crystal  symmetry  system  functional  remark  result  measured
Li  I4/mmm  -  r²SCAN  -  bulk elastic modulus 13 GPa  Li (Im-3m): bulk modulus 11.6 GPa (300 K)
C6H5BrN2  P-1  under an applied pressure of 2 GPa  rVV10  doubtful  electron effective mass m* 1.94 m_e  -
C8H18N4O6  P2_1/c  under an applied pressure of 2 GPa  r²SCAN+rVV10  doubtful  directional harmonic mean hole mass ⟨1/m_h*⟩⁻¹ 5.762 m_e  -
Zn3Cd3Se5Te  P3m1  -  MS-PBEl  -  ΔE_f -0.56 eV per atom  -
RbKH2I4  I422  I422 order with 100% unlike pairs  DD-RSH-CAM  -  calculated electronic band gap 5.89 eV  -
orthorhombic BeSiN2  Pna2_1  -  HSE06  -  a-axis lattice constant 4.961 Å; cell parameter along the b axis 5.729 Å; length of lattice vector c 4.660 Å; ρ 3.266 g/cc; mean distance to the closest neighbouring atom 1.739 Å; shortest bond length from Si to its first coordination sphere 1.731 Å  a = 4.977, b = 5.747, c = 4.674 Å (diffraction, on the paper's own axes), density 3.24 g/cm³ (298 K, X-ray)
Rb3K2LiBi2  R-3m  -  HSE06  -  bulk elastic modulus 12 GPa  -
Ge7Si4C3  R3m  -  PBEsol  -  DOS near E_F (about ±0.4 eV) 0.127 states/eV per atom  -
Cr3V3Ge2  Pmm2  -  PBEsol  -  average volume per atom 12.3 Å^3/atom  -
Mo4Ru5Ag  C2/m  -  HSE06  -  DOS near E_F (about ±0.2 eV) 0.479 states/eV per atom  -
SrHg2Ga2  P4/nmm  -  MACE-MPA-0 (machine-learned potential)  -  stiffness matrix element C44 4.67 GPa; ν (Hill average) 0.398; longitudinal sound velocity v_l (polycrystalline) 2.425 km s⁻¹; polycrystalline transverse sound velocity 0.998 km s⁻¹; Debye temperature Θ_D from the average sound velocity 115.2 K  -
ZnMgTe2  Pmn2_1  +2% uniaxial deformation along [100]  r²SCAN  -  strain energy per atom 1.981 meV atom⁻¹; σ_uniaxial (tensile > 0) 1.012 GPa  -
Pd5YSe  P4/mmm  -  AM05  -  DOS near E_F (about ±0.2 eV) 0.478 states/eV per atom  -
In3BN2As2  Cm  -  AM05  -  DOS near E_F (about ±0.2 eV) 0.100 states/eV per atom  -
PtMn3  P-4m2  +3% equibiaxial strain in (100)  MS-B86bl  -  magnetic moment per atom 0.00 Bohr magnetons per atom  -
SnAuNi2  F-43m  -  LDA  doubtful: it includes the strain energy of another functional's geometry  ΔE_f 0.02 eV per atom  -
MoTaHf4Zr2Ge4  I4mm  -  AM05  -  DOS near E_F (about ±0.4 eV) 0.678 states/eV per atom  -
ZrHfGe2O8  C2/m  -  HSE06  -  calculated electronic band gap 3.23 eV  -
InGa2  I4/mmm  -  HSEsol  doubtful: the k-mesh, or the interpolation on it, may be too coarse  DOS near E_F (about ±0.2 eV) 0.305 states/eV per atom; mean Fermi speed 13.52 10⁵ m/s  -
WS2  -  sheet, +1% biaxial strain in its plane  LDA  without LO-TO splitting  top zone-centre optical mode 438 cm^-1  -
Sr8SnPbO12  R-3  -2% uniaxial strain along [11-20]  r²SCAN  -  energy at which optical absorption first reaches 10 per micrometre 3.575 eV; R(589 nm) 11.72 %; n at 589 nm 2.041; 589 nm extinction coefficient 0.000; n at 193 nm 2.148; 193 nm extinction coefficient 0.946  -
Al9CoRuTa  R3  -  SOGGA  -  magnetic moment per atom 0.13 Bohr magnetons per atom  -
C5H4F2OS2  C2/c  +0.5% equibiaxial strain in (100)  RS-DDH  -  calculated E_g (direct) 6.380 eV  -
Sn2AuNi3  P6_3/mmc  -  PBEsol  -  average volume per atom 16.2 Å^3/atom  -